DFT results

crystal, symmetry, system, method, remark, result, experiment
monoclinic HZO, "P21/c, #14", -, DFT (LDA), doubtful, mean electron mass 0.74 m_e, -
tetragonal InNaO, "P4/mmm, #123", +0.5% (001) biaxial strain, DFT (PBEsol), -, lattice constant a 3.363 Å; lattice constant c 4.442 Å; density 5.083 g/cm³; mean distance to the nearest neighbour 2.273 Å; shortest distance from In to its first shell of neighbours 2.221 Å; longest distance from In to its first shell of neighbours 2.221 Å, -
monoclinic Pt3PdGeSi3, "Pm, #6", -, TPSS, -, density of states within about 0.2 eV of the Fermi level 0.252 states/eV per atom, -
Ba2ZrS4, I4/mmm, -1% biaxial strain in the (001) plane, DFT (LDA), -, "energy relative to the unstrained cell 2.662 meV/atom; mean in-plane stress, positive in tension -1.657 GPa", -
hexagonal LaH2F, "P6/mmm, #191", uniaxial strain ∥ [11-20]: -3%, DFT (PBEsol), -, computed smallest direct gap 2.326 eV, -
trigonal Cu2InGaO4, "P-3m1, #164", -, rSCAN, -, computed band gap 0.80 eV, -
β-quartz GeO2, P6222, -, DFT (PBEsol), -, volume 16.4 Å³/atom, GeO2 (P42/mnm): volume = 9.20 Å³/atom (diffraction)
trigonal HgZn3S3Se, "P3m1, #156", -, Stillinger-Weber (force field), -, lowest optical phonon at the zone centre (negative if imaginary) 45.31 cm⁻¹, -